Computed values

r2SCAN+SOC run on orthorhombic MgTi2Ta (space group Cmmm) finished: density of states within about 0.2 eV of the Fermi level = 1.160 states/eV per atom, mean Fermi velocity = 2.387 10⁵ m/s
HSEsol run on L10 VIr (space group P4/mmm) finished: volume = 13.2 Å³/atom [experimental value: volume 14.00 Å³/atom (diffraction)]
r2SCAN meta-GGA run on cubic Tl2VF6 (space group Fm-3m), uniaxially strained by +1.6% along [111] (remark: doubtful: the run may have ended in a false, metastable or unconverged electronic or spin state) finished: calculated band gap = 0.00 eV
DFT (PBEsol) run on tetragonal Sr2Ca2SbBiO (space group I4mm), uniaxially strained by -1% along [001] (remark: without LO-TO splitting) finished: highest zone-center phonon = 290 cm-1
DFT (PBEsol) run on hexagonal Cd6SeS5 (space group P-62m) (remark: doubtful) finished: hole mass (harmonic mean over directions) = 0.441 m_e
r2SCAN+SOC run on BaPtPb3 (space group I4mm) (remark: doubtful) finished: density of states within about 0.2 eV of the Fermi level = 0.307 states/eV per atom
DFT (PBEsol) run on rhombohedral Ba3Cd3SbAs2H3 (space group R3) (remark: doubtful) finished: static dielectric constant = 19.2
r2SCAN meta-GGA run on Cr2CoAl3 (space group P4/mmm) (remark: not the ground state) finished: density = 5.150 g/cm³, mean distance to the nearest neighbour = 2.551 Å, lattice constant a = 2.981 Å, lattice constant c = 8.849 Å, mean distance from the Cr site to its 12 nearest neighbours = 2.728 Å
DFT (PBEsol) run on tetragonal Sr4Rh4PbSi3 (space group I4mm) finished: bulk modulus = 34 GPa
DFT-LDA run on half-Heusler ZrPtPb finished: elastic constant C44 = 66.05 GPa, Poisson's ratio (Hill average) = 0.318, longitudinal speed of sound in a polycrystal = 4.221 km/s, transverse speed of sound in a polycrystal = 2.183 km/s, elastic Debye temperature = 261.4 K
PET-MAD-S 1.6 (machine-learned potential) run on tetragonal Li2ZnGeTe4 (space group I-42m) finished: bulk modulus = 30 GPa
DFT (PBEsol) run on tetragonal ordered Mg0.25Cd0.75Te (space group P-4m2) finished: lowest optical phonon at the zone centre (negative if imaginary) = 31.82 cm⁻¹